r²SCAN run on InAl2NP2 in I-4m2 (remark: doubtful: it includes the strain energy of another functional's geometry) finished: ΔH_f = -0.60 eV/atom
PBE run on hafnium zirconium nitride HfZrN2 in Fdd2 finished: ΔH_f = -1.90 eV/atom
MACE-MPA-0 (machine-learned potential) run on Pt4InGa intermetallic in P-6m2 finished: ΔH_f = -0.39 eV/atom
PBE run on TiWNb2Co8 intermetallic in P3m1 (remark: doubtful: it includes the strain energy of another functional's geometry) finished: ΔH_f = -0.13 eV/atom
SevenNet-l3i5 (machine-learned potential) run on Bi1 F1 Se2 Sr1, freestanding sheet finished: ΔH_f = -1.75 eV/atom
PBE+D3(BJ) run on AsSb3Se3Te3 in Cm finished: ΔH_f = -0.14 eV/atom
PBEsol run on S1 Se1 Zn2 in R-3m finished: ΔH_f = -0.48 eV/atom
PW91 run on 15R-ZnS, started as R3m (form 2) (remark: doubtful: it includes the strain energy of another functional's geometry) finished: ΔH_f = -0.85 eV/atom; vs expt.: ZnS (F-43m): formation enthalpy -206.1 kJ/mol